Computed values

Rb2TeO3 [C2/m, monoclinic]
functional: HSE06 hybrid DFT
calculated energy gap: 4.76 eV

YRhGa2 [Cmcm]
functional: r2SCAN meta-GGA
calculated energy gap: 0.00 eV

LiBCl4 [P-42c, tetragonal]
functional: time-dependent LDA
main peak position of the TDDFT energy-loss function: 21.4 eV

NaLiCO3 [P-6c2]
functional: HSE06+D3
volume: 10.7 Å³/atom
measured: NaLiCO3 (P1): volume 10.78 Å³/atom (295 K, diffraction)